crystal, symmetry, theory, remark, result, measured
TlF, Cmcm, HSE06 hybrid DFT, -, computed bandgap energy 2.83 eV, -
chalcopyrite AgAlS2, I-42d, HSE06 hybrid DFT, doubtful: two programs disagree under PBEsol, average volume per atom 21.4 A^3/atom, volume = 20.80 Å³/atom (diffraction)